DFT results

We ran DFT-r2SCAN on Ge3Si7Sn4 [No. 160] (at 3 GPa) and found that its a is 4.030 angstrom, its c is 70.28 angstrom, its ρ_calc is 4.483 g cm⁻³, its average nearest-neighbor distance is 2.442 angstrom, its minimum first-shell distance around Si is 2.338 angstrom and its longest Si–X distance (X = first-shell neighbor) is 2.555 angstrom.
We ran DFT-PBE on O4TiW [No. 12] (-1.5% biaxial strain in the (001) plane) and found that its a is 9.779 angstrom, its lattice constant b is 3.764 angstrom, its c is 7.974 angstrom, its ρ_calc is 7.062 g cm⁻³, its average nearest-neighbor distance is 1.946 angstrom and its minimum first-shell distance around Ti is 1.910 angstrom.
When PbSi5 [No. 12] is calculated with DFT-PBEsol, the a is 17.54 angstrom, the lattice constant b is 3.990 angstrom, the c is 8.002 angstrom, the ρ_calc is 4.235 g cm⁻³, the average nearest-neighbor distance is 2.392 angstrom and the β (conventional cell) is 103.2 degrees.
When PbSb2Ti [No. 160] (-1.2% uniaxial strain along [0001]) is calculated with DFT-PBE, the a is 4.653 angstrom, the c is 23.38 angstrom, the ρ_calc is 5.668 g cm⁻³, the average nearest-neighbor distance is 2.749 angstrom, the minimum first-shell distance around Sb is 2.610 angstrom and the longest Sb–X distance (X = first-shell neighbor) is 2.741 angstrom.
When O8ScTa2Y [No. 5] is calculated with DFT (LDA), the a is 6.785 angstrom, the lattice constant b is 10.58 angstrom, the c is 4.957 angstrom, the ρ_calc is 7.713 g cm⁻³, the average nearest-neighbor distance is 1.949 angstrom and the β (conventional cell) is 131.0 degrees.
We ran DFT-r2SCAN on AlInN3Y [No. 44] (at 4 GPa) and found that its a is 3.170 angstrom, its lattice constant b is 4.653 angstrom, its c is 9.544 angstrom, its ρ_calc is 6.433 g cm⁻³, its average nearest-neighbor distance is 2.165 angstrom and its minimum first-shell distance around N is 2.095 angstrom.
We ran DFT-PBE on AlC2Cr4Ga [No. 187] (+0.5% biaxial strain in the (0001) plane) and found that its a is 2.867 angstrom, its c is 12.57 angstrom, its ρ_calc is 6.098 g cm⁻³, its average nearest-neighbor distance is 2.139 angstrom, its minimum first-shell distance around Al is 2.673 angstrom and its longest Al–X distance (X = first-shell neighbor) is 2.867 angstrom.
We ran PBE+D3(BJ) on iridium diselenide (IrSe2) [No. 164] (+1.2% biaxial strain in the (0001) plane) and found that its a is 3.722 angstrom, its c is 4.928 angstrom, its ρ_calc is 9.832 g cm⁻³, its average nearest-neighbor distance is 2.499 angstrom, its minimum first-shell distance around Ir is 2.499 angstrom and its longest Ir–X distance (X = first-shell neighbor) is 2.499 angstrom.
We ran DFT-PBE on sodium iron trifluoride (NaFeF3) [No. 63] (+1% biaxial strain in the (010) plane) and found that its a is 3.178 angstrom, its lattice constant b is 10.33 angstrom, its c is 7.550 angstrom, its ρ_calc is 3.638 g cm⁻³, its average nearest-neighbor distance is 2.146 angstrom and its minimum first-shell distance around Na is 2.334 angstrom. As measured, NaFeF3 (Cmcm) has a = 3.138, b = 10.209, c = 7.459 Å (300 K, diffraction, on the paper's own axes).
We ran DFT-PBE on C2GeZr [No. 186] (at 6 GPa) and found that its a is 3.364 angstrom, its c is 11.38 angstrom, its ρ_calc is 5.595 g cm⁻³, its average nearest-neighbor distance is 2.038 angstrom and its mean bond length between the Zr site and its 4 nearest neighbours is 2.147 angstrom.
We ran DFT-PBEsol on magnetite (iron(II,III) oxide) and found that its a is 8.307 angstrom, its ρ_calc is 5.365 g cm⁻³ and its average nearest-neighbor distance is 1.916 angstrom. In experiments on it, a = 8.394 Å (inverse spinel) and the density is 5.2 g/cm³ (293 K).
When PtSe2TaTe2 [No. 10] is calculated with rev-vdW-DF2, the a is 6.355 angstrom, the lattice constant b is 3.697 angstrom, the c is 6.619 angstrom, the ρ_calc is 8.455 g cm⁻³, the average nearest-neighbor distance is 2.642 angstrom and the β (conventional cell) is 94.68 degrees.